| Compound | Space group | Method | Mean atomic volume [Å³/atom] | experimental value |
|---|---|---|---|---|
| B2 Ir3 La1 | P6/mmm | revTPSS | 14 | volume = 13.82 Å³/atom (diffraction) |
| Ac4 La3 Te8 | I4/mmm | r2SCAN+rVV10 | 38 | - |
| Li2InO | P-3m1 | r2SCAN | 13 | - |
| Hf4CN3 | P3m1 | PBEsol | 12 | - |
| Mn1 Ni2 S2 Se1 | P6₃/mmc | r2SCAN | 16 | - |
| Ge1 Si1 Te3 | P3̄ | r2SCAN+rVV10 | 33 | - |
| Ba1 Bi1 K1 | Pnma | optB88-vdW | 42 | - |
| C1 Ta1 | P6₃/mmc | r2SCAN | 11 | C1 Ta1 (Fm-3m): volume = 11.04 Å³/atom (diffraction) |
| Zr6RuOs2 | I4/mcm | r2SCAN | 20 | - |
| Ge3Sb4Se9S3 | R3c | r2SCAN | 27 | - |
| Ag1 Al4 F24 Na11 | R3 | r2SCAN | 12 | - |
| Be4HfN4 | I4/m | r2SCAN | 8 | - |
| Na4Li8Sn3P | Pm-3m | r2SCAN | 19 | - |
| V4P3N | P63/mmc | r2SCAN | 12 | - |
| H3 S2 Zr2 | R3m | r2SCAN | 12 | - |
| Cu6 P12 S1 Si6 Sn4 | I4̄3m | r2SCAN | 19 | - |
| Cu2In3Sn | Fmm2 | PBEsol | 19 | - |
| Cu1 O1 | Pm3̄m | r2SCAN+U | 10 | Cu1 O1 (C2/c): volume = 10.13 Å³/atom (diffraction) |
| Fe2W3O8 | Cc | r2SCAN+U | 11 | - |
| Ba8 Hf7 O24 Pt1 | P3̄m1 | r2SCAN | 15 | - |
| Ge1 Mg3 N5 Sb1 | P2₁ | r2SCAN+rVV10 | 13 | - |
| Cr3 O6 V1 | R3 | r2SCAN+U+rVV10 | 10 | - |
| O8 Sn1 Te3 | Ia3̄ | r2SCAN | 15 | volume = 14.42 Å³/atom (diffraction) |
| I1 In1 Sb2 Se4 | C2/m | r2SCAN | 36 | - |
| Al2 S3 | Pna2₁ | r2SCAN | 18 | - |
| N4 Nb3 V1 | P6̄m2 | r2SCAN | 10 | - |
| Pt2Cu5Ge | Pbam | r2SCAN | 13 | - |
| Au7 Pd5 | Immm | r2SCAN | 16 | - |
| H1 Re3 | R3̄c | revTPSS | 11 | - |
| Ir2 Li1 Ta1 | Fm3̄m | r2SCAN | 14 | - |
| zinc blende MgSe | F4̄3m | r2SCAN+rVV10 | 26 | - |
| Co1 Fe2 Se2 Te1 | Pmmn | r2SCAN | 24 | - |